Benchmark for Ba2TcO4 (I4/mmm)

Lattice constant a
- experiment: 4.011 Å (X-ray powder diffraction)
- calculated, DFT (r2SCAN): 3.949 Å

Lattice constant c
- experiment: 13.4 Å (X-ray powder diffraction)
- calculated, DFT (r2SCAN): 13.63 Å